Computed values

| compound | space group | system | method | remark | calculated band gap [eV] | expt. |
|---|---|---|---|---|---|---|
| silver bismuth ditelluride | R-3m, no. 166 | - | WC | - | 0.00 | AgBiTe2 (rocksalt (B1), Fm-3m): band gap = 0.3 eV |
| GaBP2 | R3m, no. 160 | +3.6% shear deformation between [0001] and [1-100] | DFT (PBEsol) | doubtful: the gap is so narrow that the bands may be crossed or inverted | 0.07 | - |
| cubic gallium monoarsenide | - | - | DFT (PBE) | - | 0.15 | band gap = 1.4 eV (300 K) |
| Ti2CuIn | I4/mmm, no. 139 | - | DFT (PBEsol) | - | 0.00 | - |
| cubic perovskite caesium calcium fluoride | - | - | DFT-LDA | - | 6.92 | - |
| TiWN | I41md, no. 109 | - | DFT (PBE) | - | 0.00 | - |
| antifluorite dirubidium sulfide | - | -0.8% isotropic strain within the (001) plane | PBE0@PBE | - | 3.77 | - |
| Ga2AlNAs2 | I-4m2, no. 119 | - | SCAN | - | 0.25 | - |
| TiPtSi | F-43m, no. 216 | - | GW (G0W0@PBE) | - | 1.32 | - |
| RbO3Cl | R3m, no. 160 | - | optB88-vdW | - | 4.93 | - |
| sphalerite zinc telluride | - | pressurized to 4.5 GPa | GW (G0W0@PBE) | - | 2.70 | ZnTe (F-43m) at ambient pressure: band gap = 2.39 eV (2 K) |
| half-Heusler TiPdSn | - | - | B3PW91 | - | 1.31 | - |
| zinc blende boron monophosphide | - | pressurized to 8 GPa | GW (G0W0@PBE) | - | 1.89 | BP (zinc blende, F-43m) at ambient pressure: band gap = 2.0 eV |
| SrGaSiH | P3m1, no. 156 | +2% isotropic strain within the (0001) plane | GW (G0W0@PBE) | - | 0.63 | - |
| rock-salt MgSe | Fm-3m | +3% uniaxial strain along [110] | HSE06@PBE | - | 2.40 | unstrained MgSe (zinc blende, F-43m): band gap = 4.05 eV (300 K) |
| BeZn2S2Se | P3m1, no. 156 | (0001) in-plane biaxial strain of +3%, no out-of-plane cell relaxation | PBEsol+U | - | 1.88 | - |
| FeSi-type PtAl | - | - | r2SCAN meta-GGA | - | 0.00 | band gap = 0 eV (a metal, no gap) |
| AgCNi3 | Pm-3m | on the lattice of MgCNi3 | DFT-LDA | - | 0.00 | - |
| zinc blende indium monophosphide | - | under uniaxial strain of -1% in the [111] direction | HSE06 hybrid DFT | - | 1.30 | unstrained InP (zincblende, F-43m): band gap = 1.42 eV (direct) |
| Sb3AlP4 | P-4m2, no. 115 | - | DFT (PBE) | - | 0.00 | - |
| TiIn2 | P4/mmm, no. 123 | - | DFT (PBE) | - | 0.00 | - |
| Ag2InGa | P4/mmm, no. 123 | lattice fixed to that of Ag2InSn | PBE+SOC | - | 0.00 | - |
| rock-salt ScN | Fm-3m | - | PBE+SOC | - | 0.00 | band gap = 0.9 eV |
| IrPd3 | Pm-3m | - | LDA (VWN) | - | 0.00 | - |
| CrB-type NbB | Cmcm | +2.25% shear strain between [010] and [001] | DFT (PBEsol) | - | 0.00 | unstrained NbB (Cmcm): band gap = 0 eV (a metal, no gap) |
| vacancy-ordered double perovskite Cs2SnCl6 | Fm-3m | - | WC | - | 2.65 | optical gap = 4.53 eV (powder, diffuse reflectance) |
| antifluorite sodium monoxide | - | under uniaxial strain of -1% in the [001] direction | HSE06 hybrid DFT | - | 3.42 | - |
| trilithium phosphide | Fm-3m, no. 225 | - | GW (G0W0@PBE) | - | 2.36 | - |
| dimagnesium silicide | Fm-3m, no. 225 | -2.25% isotropic strain within the (001) plane | B3LYP | - | 1.19 | unstrained Mg2Si (Fm-3m): band gap = 0.71 eV (polycrystal) |
| half-Heusler yttrium platinum bismuth | - | - | PBEsol0 | - | 0.00 | - |
| hexagonal diamond Si | P63/mmc | +3% biaxial strain in the (0001) plane | GW (G0W0@PBE) | - | 0.90 | unstrained Si (4H, P63/mmc): optical gap = 1.2 eV (single crystal) |
| cristobalite-like germanium(IV) selenide | I-42d, no. 122 | - | GW (G0W0@PBE) | - | 2.37 | GeSe2 (amorphous): optical gap = 2.24 eV (298 K, approximate) |